C3H3Cu3I3N3 (Pnma): theory against experiment

Volume: lab: 17.74 Å³/atom (150 K, diffraction) | calculated: r2SCAN+rVV10 17.25 Å³/atom